W4VGeSi9 (I4mm, No. 107); MACE-MPA-0 (machine-learned potential); bulk modulus K: 264 GPa
CoSi (P63/mmc, No. 194); PBEsol; bulk modulus K: 199 GPa; vs measured: CoSi (P213): bulk modulus = 207 GPa
Ni (Fm-3m, No. 225); r2SCAN; bulk modulus K: 218 GPa; vs measured: bulk modulus = 186 GPa (isothermal)
TaNbC2 (P4/mmm); PBEsol; bulk modulus K: 334 GPa
WS2 (Pa-3); LDA; bulk modulus K: 175 GPa; vs measured: WS2 (P63/mmc): bulk modulus = 61 GPa
GaP (Pa-3); GFN1-xTB (tight binding); bulk modulus K: 64 GPa; vs measured: GaP (cubic, F-43m): bulk modulus = 89 GPa
CSi3 (P-4m2, No. 115); PET-OMAD-S (machine-learned potential); bulk modulus K: 129 GPa
CoRh (P-6m2, No. 187); MACE-MPA-0 (machine-learned potential); bulk modulus K: 226 GPa
Ag6GeCrS8 (Pm, No. 6); PET-OMat-S (machine-learned potential); bulk modulus K: 52 GPa
ordered AlSe0.75S0.25 (P3m1, No. 156); PBE+D3(BJ); bulk modulus K: 32 GPa
Zr4CaO8 (R-3m, No. 166); SevenNet-0 (machine-learned potential); bulk modulus K: 62 GPa
Pt2GePb (Pmn21, No. 31); PET-OMat-S (machine-learned potential); bulk modulus K: 106 GPa